Crystal & Space group & System & Theory & Remark & Result & lab value \\
\hline
nevskite (BiSe) & - & +1.6% (0001) biaxial strain, out-of-plane dimension fixed & PBE+D3(BJ) & - & mean nearest-neighbour distance 2.951 Å; min. Se–1NN distance 2.888 Å; longest Se bond length in the first coordination shell 3.112 Å & - \\
ordered Al0.125In0.125Ga0.75Sb0.75As0.25 & Imm2, orthorhombic & [010] axis strained uniaxially by -0.8% & GGA-PBE & - & strain energy per atom 0.389 meV atom⁻¹; applied uniaxial stress (σ > 0 for tension) -0.534 GPa & - \\
PtSSe3V & P3m1, trigonal & +0.8% equibiaxial strain in (0001) & PBE+D3(BJ) & - & average volume per atom 19.4 Å³ per atom & - \\
C5HfSi4 & I-4, tetragonal & lattice parameters set to GeSi4C5 values & HSE06@PBE & - & theoretical bandgap 2.54 eV & - \\
Cd2STe & P63mc & - & GGA-PBEsol & without LO-TO splitting & highest optical phonon frequency at Γ 277 cm-1 & - \\
indium gallium aluminum nitride (In2GaAl3N6) & Cm, monoclinic & - & GGA-PBE & doubtful: it includes the strain energy of another functional's geometry & heat of formation -0.69 eV atom⁻¹ & - \\
tin carbide (SnC) & P63mc, hexagonal & - & GGA-PBE & doubtful & ε(0) 14.5 & - \\
barium strontium titanium oxide (Ba2SrTi3O9) & Amm2, orthorhombic & -1.5% equibiaxial strain in (001) & GGA-PBE & - & orientationally averaged effective hole mass (harmonic average) 1.239 m₀ & - \\
indium gallium aluminum nitride (In3GaAl2N6) & P3m1, trigonal & +1.5% (10-10) biaxial strain, out-of-plane dimension fixed & GGA-PBEsol & - & strain energy per atom 6.521 meV atom⁻¹; mean biaxial stress (tension positive) 5.364 GPa & - \\
Hf3W3Ga2 & R32 & - & RPBE & - & N(E) within ~0.2 eV of EF 1.042 states/eV per atom & - \\
K2NiF4-type MnO4Sr2 & - & +1.6% equibiaxial strain in (001) & HSEsol & - & theoretical bandgap 1.82 eV & - \\
intermetallic WMo6 & Fmmm, orthorhombic & -3% equibiaxial strain in (010) & LAK & - & average volume per atom 15.8 Å³ per atom & - \\
stannite CuGaS4Zn2 & - & [001] axis strained uniaxially by -1% & GGA-PBEsol & - & lattice parameter along the a axis 5.339 Å; c-axis lattice parameter 10.49 Å; mass density 4.357 g cm⁻³; mean nearest-neighbour distance 2.286 Å; min. Ga–1NN distance 2.290 Å; longest Ga bond length in the first coordination shell 2.290 Å & unstrained CuGaS4Zn2 (I-42m): a = 5.363, c = 10.587 Å (299 K, diffraction) \\
CGe3Si2 & Cm, monoclinic & - & GGA-PBEsol & - & lattice parameter along the a axis 10.39 Å; unit cell dimension b 3.627 Å; c-axis lattice parameter 12.09 Å; mass density 4.175 g cm⁻³; mean nearest-neighbour distance 2.120 Å; interaxial angle β in the conventional cell 92.69 deg & - \\
ordered In0.5Ga0.5Bi & R-3m, rhombohedral & - & r²SCAN & - & mass density 8.817 g cm⁻³; mean nearest-neighbour distance 3.007 Å; lattice parameter along the a axis 4.276 Å; c-axis lattice parameter 21.50 Å; ⟨d⟩ from the Bi site to its 6 NNs 3.053 Å & - \\
PbSSeSn & R3m, rhombohedral & -1% equibiaxial strain in (0001) & GGA-PBEsol & - & average volume per atom 25.6 Å³ per atom & - \\
zirconium cobalt silicide (ZrCo7Si8) & Pmmm, orthorhombic & - & GGA-PBEsol & - & average volume per atom 11.5 Å³ per atom & - \\
hafnium phosphide (Hf2P) & P-62m, hexagonal & - & SevenNet-0 (machine-learned potential) & - & lowest Γ-point phonon frequency excluding acoustic modes (imaginary reported as negative) 52.07 cm-1 & - \\
TiWCN & R3m & at 12 GPa & PET-OMAD-S (machine-learned potential) & - & average volume per atom 9.5 Å³ per atom & - \\
intermetallic MnFe2Ga & I4/mmm, tetragonal & +0.75% equibiaxial strain in (001) & GGA-PBEsol & - & magnetic moment 0.00 μB/atom & - \\
chromium silicide (CrSi) & F-43m, cubic & - & GGA-PBE & - & magnetic moment 1.01 μB/atom & - \\
KSr2AsCl2 & P-6m2 & - & PBE+D2 & - & conduction-band effective mass 0.27 m₀ & - \\
ReMoO6 & P21/m & - & r²SCAN & - & theoretical bandgap 0.00 eV & - \\
lanthanum yttrium aluminum oxide (LaYAl2O6) & R32, rhombohedral & [11-20] axis strained uniaxially by +1.2% & r2SCAN+D3(BJ) & doubtful: the cells may differ in a second way, such as a distortion that only some of them made, so their differences needn't come from the stated change & lowest Γ-point phonon frequency excluding acoustic modes (imaginary reported as negative) -83.93 cm-1; ε∞ (isotropic average) 4.158 & - \\
B2NP & P-6m2 & at 3 GPa & vdW-DF & - & orientationally averaged effective hole mass (harmonic average) 0.147 m₀ & - \\
ordered Mg0.25Zn0.75S & P3m1, trigonal & +1.5% equibiaxial strain in (0001) & GGA-PBE & - & strain energy per atom 3.377 meV atom⁻¹; mean biaxial stress (tension positive) 1.695 GPa & - \\
intermetallic LiMgNdHg & F-43m, cubic & - & MS2 & not the ground state & N(E) within ~0.2 eV of EF 2.085 states/eV per atom; mean magnitude of the group velocity on the Fermi surface 1.303 10⁵ m/s; spin polarization ratio near the Fermi energy 46.67 %; maximum spin magnetic moment on a single atom 3.152 μB & - \\
B1 CHf & - & - & LDA & - & total density of states (TDOS) at EF 0.150 states/eV per atom; mean magnitude of the group velocity on the Fermi surface 5.867 10⁵ m/s & - \\
ordered W0.5Mo0.5O3 & Cmm2, orthorhombic & Cmm2 configuration 1 as starting geometry & GGA-PBE & - & theoretical bandgap 1.06 eV & - \\
Ga4SbAs3 & P-43m & -1.5% uniaxial strain along [110] & GGA-PBEsol & - & mass density 5.424 g cm⁻³; mean nearest-neighbour distance 2.478 Å; min. Ga–1NN distance 2.463 Å; longest Ga bond length in the first coordination shell 2.585 Å; mean lateral strain ε_lat 0.379 % & - \\
EuOs4Sb12 & Im-3 & - & r²SCAN & - & magnetic moment 0.34 μB/atom & saturation moment per atom 0.353 μB (filled skutterudite, single crystal, printed per Eu) \\
fluorite H2Hf & - & - & r²SCAN & - & mean magnitude of the group velocity on the Fermi surface 2.939 10⁵ m/s & - \\